First-principles data

GFN1-xTB (tight binding) predicts that epsilon-Ti2N (P42/mnm) (+2.4% biaxial strain in the (100) plane) has a volume of 12.3 A^3/atom. As measured, unstrained Ti2N (P42/mnm) has a volume of 12.37 Å³/atom (diffraction).